DFT results

rammelsbergite (nickel diarsenide), +3.6% uniaxial deformation along [010] by PET-OMat-S (machine-learned potential) → volume per atom 16.8 Å³ per atom; vs expt.: unstrained NiAs2 (Pnnm): volume = 16.29 Å³/atom (diffraction)